First-principles data

the Sc2Cu2Ag(110) surface (space group I4/mmm) was studied in r²SCAN, where its work function equals 3.7 eV.

Within r²SCANh, BiFeCl4 (space group P4/nnc) is found to have a maximum local magnetic moment of 3.48 μB, a spontaneous magnetization of 0.00 T and an energy of the lowest non-ferromagnetic order relative to the ferromagnetic state of -4 meV per magnetic atom.

LiAlS2 (space group R-3m) was studied in HSE06, where its calculated Eg equals 3.5 eV.

CsBaBi2Nb3O12 (space group R32) was studied in GGA-PBEsol, where its calculated Eg equals 3.5 eV.

CsBa11Th4Au24Zn8 (space group P6/mmm) was studied in r²SCAN, where its surface energy γ of the lowest-energy face in its most stable termination equals 0.20 J/m² and its Φ (lowest-energy face, lowest-energy termination) equals 1.81 eV.

the Nb3Ag(221) surface (space group Pm-3n) was studied in r²SCAN, where its specific surface energy equals 2.2 J/m².

La2MgPdO6 (space group P21/c) was studied in r²SCAN, where its net magnetic moment μ equals 0.0 μB per atom.

The (100) surface of Na3AsSe3 (space group P213) was studied in r²SCAN+rVV10, where its specific surface energy equals 0.4 J/m².

RbAlGeO4 (space group P31c) was studied in r²SCAN, where its volumetric mass density equals 3.68 g/cm^3, its ΔE vs. competing phases equals -20 meV per atom and its atomisation energy per atom equals 5.24 eV atom⁻¹.

La3Bi5O12 (space group I-43m) was studied in r²SCAN+U, where its calculated Eg equals 3.3 eV.

SrCuRhS3 (space group P-31m) was studied in r²SCAN, where its compression modulus equals 88 GPa.

Cd2RuCl6 (space group C2/m) was studied in HSE06, where its calculated Eg equals 3.0 eV.

Within r²SCAN, Mn2Cu (space group C2/m) is found to have a net magnetic moment μ of 0.0 μB per atom.

Within r²SCAN, Ba3Ti3O6(BO3)2 (space group P-62m) is found to have a volume per atom of 13 Å³ per atom. Experiment gives it a volume of 13.03 Å³/atom (diffraction).

Y4CuAu3Si4 (space group P63/mmc) was studied in r²SCAN, where its volumetric mass density equals 7.69 g/cm^3, its ΔE vs. competing phases equals 2 meV per atom, its atomisation energy per atom equals 4.98 eV atom⁻¹ and its DOS at the Fermi level equals 0.43 per eV per atom.

Sc13NbGe7Se7 (space group R3) was studied in HSE06, where its volumetric mass density equals 5.01 g/cm^3 and its ΔE vs. competing phases equals 66 meV per atom.